Q: What does HSE06@PBE give for moganite (SiO2) (C2/c) (+1% uniaxial strain along [001])?
A: The theoretical smallest direct gap is 7.949 eV.
As measured, unstrained SiO2 (P42/mnm) has an optical gap of 8.75 eV (single crystal, 290 K, optical absorption threshold).

Q: What does DFT (PBE) give for Al₃Ga₂InN₆ (P3m1)?
A: The theoretical smallest direct gap is 1.121 eV.

Task: estimate the hybrid DFT (HSE06) result for B₂NP (Imm2).
Answer: theoretical smallest direct gap 0.435 eV

Task: estimate the DFT (PBE) result for HfZrSr₂O₆ (I4/m).
Answer: theoretical smallest direct gap 3.886 eV

Q: What does DFT (PBE) give for CuPt-ordered GaAlAs2 (R3m)?
A: The theoretical smallest direct gap is 0.679 eV.

Q: What does DFT (PBEsol) give for YHF₂ (P4/mmm)?
A: The theoretical smallest direct gap is 4.024 eV.

Task: estimate the HSE06@PBE result for AgH4YO4 (P2/m).
Answer: theoretical smallest direct gap 3.446 eV

Q: What does hybrid DFT (HSE06) give for tungsten triselenide (P-42₁m) (-1.6% (001) biaxial strain) (remark: doubtful: the step to a band edge, which was taken from another method's bands, may not hold here)?
A: The theoretical smallest direct gap is 0.942 eV.

Task: estimate the TPSS result for NaBaTiBiO6 (F-43m) (on the lattice of NaBaZrBiO6).
Answer: theoretical smallest direct gap 0.374 eV

Task: estimate the r2SCANh result for CdBe₃S₃Se (R3m).
Answer: theoretical smallest direct gap 2.003 eV

Task: estimate the DFT (PBE) result for paraelectric LiNbO3 (R-3c).
Answer: theoretical smallest direct gap 2.702 eV
Experiment gives LiNbO3 (R3c) a smallest direct gap of 4.3 eV (single crystal, 298 K, direct transition).

Q: What does PBE0@PBE give for SnHfO₄ (Cmmm) (+0.8% (001) biaxial strain)?
A: The theoretical smallest direct gap is 4.843 eV.

Task: estimate the LAK result for a two-dimensional structure of lead(II) selenide.
Answer: theoretical smallest direct gap 1.839 eV

Q: What does HSE06@PBE give for In3GaSe3S (P3m1)?
A: The theoretical smallest direct gap is 1.038 eV.

Task: estimate the DFT (PBE) result for Al₂InP₃ (P3m1).
Answer: theoretical smallest direct gap 1.752 eV

Task: estimate the HSE06@PBE result for zinc metasilicate (Cm).
Answer: theoretical smallest direct gap 3.001 eV

Task: estimate the DFT (PBEsol) result for TaAgCs₂S₄ (Fddd) (under uniaxial strain of -1.5% in the [100] direction).
Answer: theoretical smallest direct gap 2.590 eV

Q: What does GW (G₀W₀@PBE) give for GaSc₂N₃ (I4/mmm)?
A: The theoretical smallest direct gap is 1.561 eV.

Task: estimate the DFT (r2SCAN) result for tantalum(V) oxide (I4/mmm) (at 10 GPa).
Answer: theoretical smallest direct gap 2.333 eV
In experiments on Ta2O5 (Amm2) at ambient pressure, the band gap is 4.0 eV (powder, diffuse reflectance).

Task: estimate the DFT (r2SCAN) result for MgIn2SiO6 (I4/m).
Answer: theoretical smallest direct gap 1.473 eV

Task: estimate the DFT (PBE) result for ordered Hf₀.₂₅Zr₀.₇₅O₂ (Immm).
Answer: theoretical smallest direct gap 3.640 eV

Q: What does hybrid DFT (HSE06) give for gallium(III) arsenide?
A: The theoretical smallest direct gap is 1.622 eV.
In experiments on GaAs (F-43m), the band gap is 1.42 eV (300 K, bulk).

Q: What does DFT (PBE) give for YAgOS (I-4m2) (at 2 GPa) (remark: doubtful: the gap is so narrow that the bands may be crossed or inverted)?
A: The theoretical smallest direct gap is 1.324 eV.

Task: estimate the HSE06@PBE result for MgZnO2 (P-4m2) (+1.8% shear strain between [100] and [001]).
Answer: theoretical smallest direct gap 3.854 eV
In experiments on MgZnO2 (alloy, P63mc), the band gap is 4.5 eV (film).

Task: estimate the HSE06@PBE result for Au₃AgS₂ (C2/m).
Answer: theoretical smallest direct gap 1.165 eV

Task: estimate the hybrid DFT (HSE06) result for aluminium tantalate (Cmmm) (at 3 GPa).
Answer: theoretical smallest direct gap 3.424 eV

Q: What does PBE0@PBE give for ordered AlSe₀.₅S₀.₅ (P-6m2)?
A: The theoretical smallest direct gap is 3.769 eV.

Q: What does revPBE give for Zr₂PbBaO₆ (P4/mmm) (under uniaxial strain of -3% in the [110] direction)?
A: The theoretical smallest direct gap is 3.318 eV.

Task: estimate the HSE06@PBE result for ordered Ge₂.₅Si₀.₅N₄ (Pm) (under uniaxial strain of +0.5% in the [010] direction).
Answer: theoretical smallest direct gap 3.994 eV

Q: What does hybrid DFT (HSE06) give for TiSnPb₂O₆ (P4/mmm) (at 9 GPa)?
A: The theoretical smallest direct gap is 3.017 eV.

Task: estimate the DFT (PBE) result for ordered CdS₀.₂₅Se₀.₇₅ (Cm).
Answer: theoretical smallest direct gap 0.734 eV

Task: estimate the hybrid DFT (HSE06) result for ordered In₀.₇₅Ga₀.₂₅P (Cm) (keeping the In₃GaAs₄ lattice).
Answer: theoretical smallest direct gap 0.928 eV
In experiments on In0.75Ga0.25P (P63mc), the band gap is 1.6 eV (nanostructure, 10 K, photoluminescence assigned to band-to-band emission).